Calculated properties

## zinc bismuth sulfide (ZnBiS) [Pnma]
DFT (LDA) results
cell volume per atom: 25.7 Å^3/atom

## tungsten rhenium selenide (WReSe4), two-dimensional (2D) nanosheet, under an in-plane biaxial strain of +1.2%
DFT-PBEsol results
work function: 4.74 eV

## MoPtNi intermetallic [Imm2]
DFT (LDA) results
E_f: -0.29 eV/atom

## tin germanide (SnGe3) [R3m], under biaxial strain of +1% in the (0001) plane
vdW-DF-C09 results
density of states within about 0.2 eV of the Fermi energy: 0.061 states/eV per atom

## Fe3Ir3AsP2 [Pm]
MACE-MPA-0 (machine-learned potential) results
softest optical mode frequency at q = 0 (negative if unstable): 63.79 cm⁻¹

## CaF2-type CoSi2, under an applied pressure of 5 GPa
DFT (r2SCAN) results
remark: without LO-TO splitting
highest Γ-point phonon frequency: 367 cm⁻¹

## cesium titanium selenide (Cs4TiSe4) [P-43m]
DFT-PBEsol results
static dielectric constant: 8.2

## CoCu [Pmmn]
RPBE results
E_f: 0.13 eV/atom

## WMo6 intermetallic [Fmmm]
PET-OMat-S (machine-learned potential) results
E_f: 0.00 eV/atom

## magnesium zinc oxide (Mg3ZnO4) [Cmmm], -1.6% [010] uniaxial strain
WC results
theoretical bandgap energy: 3.12 eV

## MnFePt [P3m1], on the lattice of MnFeNi
DFT-PBEsol results
nearest-neighbor distance averaged over all atoms: 2.306 Å
⟨d⟩ from the Pt site to its 12 NNs: 2.482 Å

## CaMn4O8 [R-3m], +0.5% biaxial strain in the (0001) plane
DFT-PBEsol results
cell volume per atom: 11.7 Å^3/atom

## AgCuCo intermetallic [I4mm], under an applied pressure of 3 GPa
RPBE results
magnetic moment per atom: 0.55 μ_B/atom

## hafnium tantalum titanium nitride (Hf3TaTi2N6) [C2/m], under biaxial strain of -4.5% in the (001) plane
DFT (LDA) results
density of states within about 0.4 eV of the Fermi energy: 0.366 states/eV per atom

## GeSi3 [R3m]
DFT-PBE results
cell volume per atom: 21.3 Å^3/atom

## Zr4S7Se [Pm]
PBE+D3(BJ) results
harmonic average of the effective mass of holes over crystal directions: 0.340 m₀

## Te-I, under biaxial strain of +3% in the (0001) plane
PBEsol+D3 results
cell volume per atom: 32.5 Å^3/atom
expt.: unstrained Te (P3121): volume = 33.99 Å³/atom (diffraction)

## PtSeTe [P3m1]
DFT (LDA) results
cell volume per atom: 21.3 Å^3/atom

## GaInPAs [R3m], under biaxial strain of +1.5% in the (0001) plane, other dimensions fixed
DFT-PBE results
remark: without LO-TO splitting
highest Γ-point phonon frequency: 315 cm⁻¹

## Si2N2O [Cmc21]
DFT-PBE results
effective mass of electrons: 0.45 m₀

## SnCdCu2Te2S2 [Fmm2], under biaxial strain of +2% in the (001) plane
AM05 results
cell volume per atom: 25.5 Å^3/atom

## cubic InN, under biaxial strain of -2% in the (001) plane
DFT-PBEsol results
density ρ: 7.031 g/cm^3
nearest-neighbor distance averaged over all atoms: 2.147 Å
shortest bond length from In to its first coordination sphere: 2.147 Å
maximum first-shell In–neighbour separation r_max: 2.147 Å
(001) out-of-plane strain: 2.626 %
expt.: unstrained InN (cubic, F-43m): density = 6.97 g/cm³ (X-ray)

## wurtzite AlSb
hybrid DFT (HSE06) results
theoretical lowest direct bandgap: 1.576 eV
expt.: AlSb (F-43m): smallest direct gap = 2.22 eV

## lanthanum lutetium germanide (La2Lu2Ge3) [P-6m2], under an applied pressure of 1.5 GPa
PET-OMAD-S (machine-learned potential) results
cell volume per atom: 29.6 Å^3/atom